PET-MAD-S 1.6 (machine-learned potential) gives Pb$_2$SbBr (P3m1, no. 156) (on the lattice of Pb2SbI) a K$_0$ of 8 GPa.
DFT (PBE) predicts that PbGa (R-3m) has a V/N of 26.5 Å³/atom.
DFT (PBE) gives ordered Cd$_{0.75}$Zn$_{0.25}$Te (P3m1, no. 156) an E$_f$ of -0.44 eV atom⁻¹.
GW (G0W0@PBEsol) predicts that rock-salt ZnO (Fm-3m, no. 225) has a calculated lowest direct band-gap energy E$_{dir}$ of 3.096 eV. When ZnO (P63mc) is measured, the band gap is 3.4 eV.
PBE+D3(BJ) predicts that ScNbS$_4$ (P2/m, no. 10) (+1.5% biaxial strain in the (100) plane) has a V/N of 20.3 Å³/atom.
DFT (PBE) gives paraelectric LiNbO$_3$ (remark: doubtful: it includes the strain energy of another functional's geometry) a total energy with respect to the R-3 structure of 14.25 meV per atom.
DFT (PBEsol) predicts that K$_4$SnO$_4$ (P-43m, no. 215) (remark: doubtful) has a m$_h$* (harmonic average over directions) of 8.422 m_0.
optB88-vdW predicts that HfZr$_4$CN$_4$ (Imm2, no. 44) has a density of states N(E) averaged over approximately E$_F$ ± 0.2 eV of 0.309 states/eV per atom.
GLLB-SC gives C2SiN4 (Cc) a calculated lowest direct band-gap energy E$_{dir}$ of 3.294 eV.
DFT (PBE) predicts that LiBeSb (P6$_3$/mmc, no. 194) (remark: doubtful) has a m$_e$* of 0.38 m_0.
MACE-MPA-0 (machine-learned potential) gives CrTiSiN (R3m, no. 160) (+2% biaxial strain in the (0001) plane) a V/N of 11.7 Å³/atom.
TPSS gives SnPbSSe (Pm, no. 6) (remark: doubtful: the k-points may have missed a band edge, or a crossing of bands) a m$_h$* (harmonic average over directions) of 0.379 m_0.
optB86b-vdW predicts that InB$_7$N$_8$ (Cmm2, no. 35) (at 2 GPa) (remark: doubtful) has a m$_h$* (harmonic average over directions) of 0.706 m_0.
DFT (PBE) predicts that PtCd2 (Fm-3m) (on the lattice of PtGa2) has a K$_0$ of 215 GPa.
DFT (PBE) predicts that rock-salt SrSe (Fm-3m) has a V/N of 31.1 Å³/atom. Experiment gives it a volume of 30.23 Å³/atom (diffraction).
DFT (PBEsol) predicts that Li$_7$VO$_6$ (R3, no. 146) (remark: doubtful) has a m$_e$* of 2.07 m_0.